SevenNet-l3i5 (machine-learned potential) gives a (0 1 0)-oriented surface of CdLiCsO2 (space group P-1, no. 2) (t_film = 11.2 Å) a surface energy of 0.4 J/m².

r2SCAN meta-GGA predicts that La2Rh3AuSb4 (space group P-4m2) has a density of states within about 0.4 eV of the Fermi level of 0.460 states/eV per atom.

DFT (PBEsol) predicts that CoRhHfSc (space group F-43m, no. 216) has a bulk modulus of 158 GPa.

DFT-LDA gives iodine incorporated on the tellurium sublattice (I_Te) in kotulskite (palladium monotelluride) (1 in every 16 substituted) a density of states within about 0.4 eV of the Fermi level of 0.531 states/eV per atom.

DFT (PBEsol) predicts that the (010) surface of Ta6W5Mo (space group Immm) (20.4 Å film) has a surface energy of 3.1 J/m².

TPSS predicts that ordered Pt2AgSe0.5S2.5 (space group Cm, no. 8) (remark: doubtful: the gap is so narrow that the bands may be inverted) has a hole mass (harmonic mean over directions) of 0.631 m_e.

r2SCAN meta-GGA predicts that strontium incorporated on the lanthanum sublattice (Sr_La) in LTO lanthanum copper oxide (1 in every 8 substituted) has a lattice constant a of 5.310 Å, a lattice constant b of 13.20 Å, a lattice constant c of 5.352 Å, a mean distance from the doped site to its 8 nearest neighbours of 2.685 Å and a change in volume per atom of -1.563 %.

PBEsol+D3(BJ) gives Al2In5As7 (space group P1, no. 1) a calculated gap between filled and empty levels of 0.141 eV.

HSE06+D3(BJ) gives gold incorporated on the zinc sublattice (Au_Zn) in ZnSnMg2O4 (space group Pmm2, no. 25) (1 in every 4 substituted) (remark: doubtful: it includes the strain energy of another functional's geometry) a substitution energy of 2.1 eV.

DFT (PBEsol) predicts that a (11-20)-oriented surface of Cu2AgNi (space group R3m, no. 160) (t_film = 5.3 Å) has a work function of 4.4 eV.

r2SCAN meta-GGA gives a neutral Nb vacancy (next to 12 Mn and 4 Nb) in Nb3Mn8Si (space group P3m1) (36-atom cell) (remark: doubtful) a mean outward shift of the defect site's first shell of neighbours of -0.007 Å and a largest shift of a host atom of 0.126 Å.

r2SCAN meta-GGA predicts that the (10-10) surface of ScZr2N3 (space group P-3m1) (8.3 Å film) has a work function of 4.0 eV.

DFT (PBEsol) gives the (11-20) surface of Ti2GeN (space group R-3m) (7.5 Å film) a surface energy of 2.0 J/m².

SevenNet-0 (machine-learned potential) predicts that LuYSb2O8 (space group C2, no. 5) has an elastic Debye temperature of 460.9 K.

r2SCAN meta-GGA gives Sc6NiPt3Cu6 (space group P-6) a density of 8.017 g/cm³, a mean distance to the nearest neighbour of 2.613 Å, a lattice constant a of 6.601 Å, a lattice constant c of 7.107 Å, a mean distance from Ni to its 9 nearest neighbours of 2.640 Å and a mean distance from Pt to its 9 nearest neighbours of 2.702 Å.

HISS+SOC predicts that the (110) surface of Pb4SSe2Te (space group P4/mmm) (15.4 Å film) has an electron affinity of 4.4 eV.

r²SCAN+SOC gives a (0 0 1)-oriented surface of lanthanum orthovanadate (LaVO4) (space group I4_1/a, no. 88) (t_film = 5.9 Å) an electron affinity of 3.3 eV.

BEEF-vdW gives KInAs (space group P-1) a hole mass (harmonic mean over directions) of 0.753 m_e.

DFT (PBEsol) gives V substituting for Cd (site 4 of 4) in Cd4HgSeTe4 (space group Cm) (1 in 12) (remark: doubtful: the moment doesn't fit the electron count, so bands are partly filled on this k-mesh) a calculated gap between filled and empty levels of 0.000 eV.

DFT-LDA predicts that Ni2Ca (space group P6_3/mmc, no. 194) (remark: doubtful: the average over energy may be far from the value at the Fermi level itself, and can even change the other way) has a density of states within about 0.4 eV of the Fermi level of 0.917 states/eV per atom.

DFT (PBEsol) predicts that AlIn2As2Sb (space group Cm, no. 8) (remark: doubtful: the gap is so narrow that the bands may be crossed or inverted) has a calculated smallest direct gap of 0.033 eV.

HSE06 hybrid DFT predicts that Hf substituting for Ti in TiMoCu (space group P4/nmm) (1 in 8) has a substitution energy of 0.2 eV.

HSE06 hybrid DFT predicts that the (100) surface of YTaN2O (space group Pnma) (11.4 Å film) has a calculated band gap of 3.2 eV. Experiment gives bulk YTaN2O (alloy, Pnma) a band gap of 2.1 eV (diffuse reflectance).

HSE06 hybrid DFT predicts that a neutral H interstitial in Ti2Si3 (space group Fmmm) (30-atom cell) has a density of states within about 0.4 eV of the Fermi level of 0.259 states/eV per atom.

r2SCAN meta-GGA predicts that YSc3In4N8 (space group R3m) has a formation energy of -1.0 eV per atom.

HSE06 hybrid DFT predicts that a neutral oxygen-site vacancy (V_O) (6-fold site) in Ta2EuO6 (space group P4/mmm, no. 123) (36-atom supercell, elemental reference states) (remark: doubtful: it includes the strain energy of another functional's geometry) has a formation energy of 6.0 eV.

HSE06 hybrid DFT predicts that a (1 1 0)-oriented surface of CdSrBaAs2 (space group Cmc2_1, no. 36) (t_film = 8.7 Å) has an ionization energy of 3.2 eV.

PBE0 predicts that germanium incorporated on the aluminum sublattice (Ge_Al) (next to 3 P and 1 Sb) in ordered Ga0.5Al0.5P0.75Sb0.25 (space group P3m1, no. 156) (12.5% Ge substitution) (remark: doubtful: the moment doesn't fit the electron count, so bands are partly filled on this k-mesh) has a net spin moment of the cell of 0.500 μB and a largest spin moment on one atom of 0.042 μB.

HSE06 hybrid DFT predicts that a neutral Ag vacancy (site 3 of 3) in Ag3CuIn8 (space group P422) (24-atom cell) has a density of states within about 0.4 eV of the Fermi level of 0.357 states/eV per atom.

HSE06 hybrid DFT predicts that the (101) surface of Mg2NbPd3 (space group P4/mmm) (8.5 Å film) (remark: doubtful: it includes the strain energy of another functional's geometry) has a surface energy of 1.6 J/m².

DFT (PBEsol) gives In2Rh3Mg (space group P-3m1, no. 164) (remark: without LO-TO splitting) a highest zone-center phonon of 281 cm⁻¹.

HSE06 hybrid DFT gives VPb2O2F5 (space group P-1, no. 2) a lattice constant a of 5.857 Å, a lattice constant b of 7.362 Å and a lattice constant c of 8.259 Å. Experiment gives it a = 5.668, b = 7.349, c = 8.315 Å (single crystal, 100 K, single-crystal X-ray diffraction, on the paper's own axes).